Experimentally, TiSi2 (Fddd) has a volume of 14.14 Å³/atom (diffraction). We ran r2SCAN meta-GGA on C49 TiSi2 [Cmcm] and found that its volume per atom is 14.2 Å^3/atom.